Simulation summary

Ir₂MnMg in R3̄m was studied in PBEsol+DMFT, where its largest lasting moment of a d shell in the paramagnet equals 3.310 μB and its largest instantaneous moment of a d shell equals 3.531 μB.
Within DFT-r2SCAN, PtPd5As in P4/mmm is found to have a density of states within about 0.2 eV of the Fermi level of 0.605 states/eV per atom.
Within HSE06+D3(BJ), GeGaBiSe in P3m1 is found to have a calculated band gap of 0.5 eV.
Within DFT-r2SCAN, Mo₃Nb₂Ti in Cmmm is found to have an energy of formation of -0.1 eV per atom.
Cu₄Y₃Ge₄ in Immm (uniaxial strain ε = +1.5% along [001]) was studied in DFT-r2SCAN, where its lattice constant a equals 4.177 Å, its lattice constant b equals 6.602 Å, its lattice constant c equals 14.08 Å, its density equals 6.938 g/cm³, its mean distance to the nearest neighbour equals 2.625 Å and its shortest distance from Cu to its first shell of neighbours equals 2.487 Å.
GaPdRhNi in F4̄3m ((001) plane strained biaxially by -2%) was studied in TM, where its density of states within about 0.2 eV of the Fermi level equals 0.975 states/eV per atom, its mean Fermi velocity equals 1.891 10⁵ m/s, its spin polarisation near the Fermi level equals -72.86 % and its largest spin moment on one atom equals 0.707 μB.
Sn₂CuAuPd₄ in Pmmm (ε_biax = -4.5% in the (001) plane, all other strains zero) was studied in SOGGA11, where its density of states within about 0.2 eV of the Fermi level equals 0.536 states/eV per atom, its energy relative to the unstrained cell equals 74.43 meV/atom and its mean in-plane stress, positive in tension equals -17.62 GPa.
Within DFT-r2SCAN, Co3Ni2Cu2 in R3m (at 9 GPa) is found to have a net moment of 1.0 μB per atom.
AlIn₆As₂Sb₅ in Cm was studied in B1WC, where its calculated band gap equals 0.4 eV.
Sn₄Co₂Pd in R3̄m was studied in DFT-r2SCAN, where its energy of formation equals -0.1 eV per atom.
Within MVS, ScZr2Cu3Al3 in Amm2 is found to have a density of states within about 0.2 eV of the Fermi level of 0.488 states/eV per atom.
Within DFT-r2SCAN, CoGdC₂ in Cc is found to have a lowest optical phonon at the zone centre (negative if imaginary) of 100.3 cm⁻¹.
Measurements on C12H8AgN5O3 (C2) find a volume of 11.46 Å³/atom (293 K, diffraction). C₁₂H₈AgN₅O₃ in C2 was studied in rVV10, where its volume equals 11 Å³ per atom.
Within DFT-PBEsol, Sn₂Sc₂O₇ in Fd3̄m is found to have a volume of 12 Å³ per atom.
Within PET-MAD-S 1.6 (machine-learned potential), SnCd₃S₃Se in P4/mmm is found to have a volume of 22 Å³ per atom.
Within DFT-PBEsol, HfTiAg in P4/mmm is found to have a volume of 18 Å³ per atom.
Ni₄Au₃ in C2/m was studied in DFT-PBEsol, where its density of states within about 0.2 eV of the Fermi level equals 1.528 states/eV per atom, its spin polarisation near the Fermi level equals -69.14 % and its largest spin moment on one atom equals 0.441 μB.
Within DFT-HSE06, Nb₂CdCa₃O₉ in P3̄m1 (remark: doubtful: it includes the strain energy of another functional's geometry) is found to have an energy of formation of -2.6 eV per atom.
Within DFT-HSE06, Bi₂Al₃AgSe₂ in P4̄m2 is found to have a lattice constant a of 4.289 Å, a lattice constant c of 12.33 Å, a density of 5.597 g/cm³, a mean distance to the nearest neighbour of 2.596 Å, a shortest distance from Al to its first shell of neighbours of 2.500 Å and a longest distance from Al to its first shell of neighbours of 2.701 Å.
CuH in P63mc was studied in GW (G0W0@PBEsol), where its calculated band gap equals 1.0 eV.
CuIrTi₆ in Pm3̄ was studied in SevenNet-l3i5 (machine-learned potential), where its bulk modulus equals 136 GPa.
Within HSE06+D3, C₇H₅As in Pc is found to have a volume of 13 Å³ per atom.
TiSi₃O₈ in P2/m ((001) plane strained biaxially by +1%) was studied in rigid-ion Morse (force field), where its volume equals 9 Å³ per atom.
C14 Co₂Ta in P6₃/mmc (uniaxial strain ε = +4.5% along [112̄0]) was studied in MN15-L, where its density of states within about 0.4 eV of the Fermi level equals 1.377 states/eV per atom.